Simulation summary

Zn2InGaO5 [P63/mmc, #194] by DFT (r2SCAN) -> gallium 4s occupation number per atom 0.5, VBM-referenced center of mass of the occupied Ga 4s partial DOS -6.26 eV, gallium 4p occupation number per atom 0.7, VBM-referenced center of mass of the occupied Ga 4p partial DOS -4.24 eV, oxygen 2p occupation number per atom 5.1, VBM-referenced center of mass of the occupied O 2p partial DOS -2.62 eV
Ca4AuIn [P21/m] by DFT (r2SCAN) -> interband ε_2 at 0.5 eV 80, interband ε_2 at 0.75 eV 45, interband ε_2 at 1 eV 28, interband ε_2 at 1.25 eV 22, interband ε_2 at 1.5 eV 18, interband ε_2 at 2 eV 11
Li2UAt6 [P-31m, #162] by r2SCAN+rVV10 shifted to the HSE06 gap -> computed E_onset − E_g 0.06 eV, photon energy hν at the 10 per micron onset of direct absorption 2.91 eV, 589 nm absorption coefficient due to k-conserving transitions 0.00 per μm, ideal solar conversion efficiency of a 0.5 micron thick PV cell without phonon-assisted absorption 12.7 %
Ra3Ti2O7 [I4/mmm, #139] by hybrid DFT (HSE06) -> computed minimum direct band gap 3.25 eV, computed band gap including spin-orbit coupling 3.05 eV, computed direct band gap with SOC 3.05 eV
Rh3Zn3Ga [Cmmm, #65] by DFT (r2SCAN) -> Rh-4d N(E_F) per eV per Rh atom 0.37, Zn-3d N(E_F) per eV per Zn atom 0.011, Ga-4s N(E_F) per eV per Ga atom 0.042, Ga-4p N(E_F) per eV per Ga atom 0.22
Eu3GdV4O16 [C222, #21] by DFT (r2SCAN) -> europium 5d occupation number per atom 1.1, VBM-referenced center of mass of the occupied Eu 5d partial DOS -2.74 eV, europium 4f occupation number per atom 6.1, VBM-referenced center of mass of the occupied Eu 4f partial DOS -0.85 eV, gadolinium 5d occupation number per atom 1.1, VBM-referenced center of mass of the occupied Gd 5d partial DOS -2.70 eV
LaNi5P3 [Cmcm, #63] by DFT (r2SCAN) -> La-5d N(E_F) per eV per La atom 0.66, La-4f N(E_F) per eV per La atom 0.12, Ni-3d N(E_F) per eV per Ni atom 0.70, P-3p N(E_F) per eV per P atom 0.37
Fe7P4 [P-6m2, #187] by DFT (r2SCAN) -> density of electronic states at ε_F 0.38 per eV per atom
AcP2O6Cl [C2/c, #15] by DFT (r2SCAN) -> E_hull 49 meV/atom, crystal binding energy relative to isolated atoms 5.58 eV per atom, volumetric mass density 4.71 g/cm³, DFT+SOC formation energy -2.713 eV per atom
GaHfF5 [C2/c, #15] by DFT (r2SCAN) -> fluorine 2p occupation number per atom 5.5, VBM-referenced center of mass of the occupied F 2p partial DOS -4.50 eV
Ba4TiIr3O12 [R-3m, #166] by DFT (r2SCAN) -> total spin moment (SOC included) 0.69 μB per formula unit
Ce6CdSi2S14 [P3] by DFT (r2SCAN) -> sulfur 3p occupation number per atom 4.7, VBM-referenced center of mass of the occupied S 3p partial DOS -3.21 eV
C9H9NO2 [P-1, #2] by r2SCAN+rVV10 shifted to the HSE06 gap -> refractive index at 589 nm in a direction 35° from the a axis 1.54, index of refraction at 589 nm for light polarized 33° from the c-axis 1.93, real part of the refractive index at 589 nm with the electric field 55° off the b axis 2.09
ScVRu2 [P4/mmm, #123], ruthenium-99 Mössbauer spectra by DFT (r2SCAN) -> δ_IS (Ru, rel. to Ru metal) -0.01 mm/s, quadrupolar coupling constant at the Ru nucleus 0.21 mm/s, electric field gradient V_zz at Ru 2.68 ×10²¹ V/m², η of the EFG at Ru 0.53
Ba2Ga3Si [Fmmm] by DFT (r2SCAN) -> Bader partial charge averaged over Ba sites 1.22 e, Bader partial charge averaged over Ga sites -0.51 e, Bader partial charge averaged over Si sites -0.91 e
LaAs3O9 [Cmcm, #63] by hybrid DFT (HSE06) -> computed minimum direct band gap 2.95 eV, computed band gap including spin-orbit coupling 2.95 eV
HgTi(AsO4)2 [C2/m, #12] by DFT (r2SCAN) -> E_hull 0.0 meV/atom, crystal binding energy relative to isolated atoms 4.49 eV per atom, volumetric mass density 5.05 g/cm³, DFT+SOC formation energy -1.682 eV per atom
Li4Sr3P4 [Immm] by DFT (r2SCAN) -> effective mass of electrons 0.55 m_0
VIr2Zn2 [Cmmm, #65] by DFT (r2SCAN) -> unsigned on-site spin magnetic moment (V, w/ SOC) 0.59 μ_B
Y5Sn2Ge2 [Cmce, #64] by DFT (r2SCAN) -> density of states at the Fermi level with spin-orbit coupling 0.36 per eV per atom
NaFe4Mo5O20 [P-1, #2] by r2SCAN+U -> mean atomic volume 14.3 A^3/atom [experiment: volume 14.16 Å³/atom (293 K, diffraction)]
Zr4NbAu3 [P4/mmm, #123] by DFT (r2SCAN) -> L* 78, a* coordinate in CIELAB color space 1, b* value 10, metric chroma C*_ab 11
Sr2Mg4Sn3Bi [P-4m2] by DFT (r2SCAN) -> density of electronic states at ε_F 0.10 per eV per atom
Sc4Rh2PdAu [R-3m, #166] by DFT (r2SCAN) -> Sc-3d N(E_F) per eV per Sc atom 0.52, Rh-4d N(E_F) per eV per Rh atom 0.41, Pd-4d N(E_F) per eV per Pd atom 0.20, Au-5d N(E_F) per eV per Au atom 0.13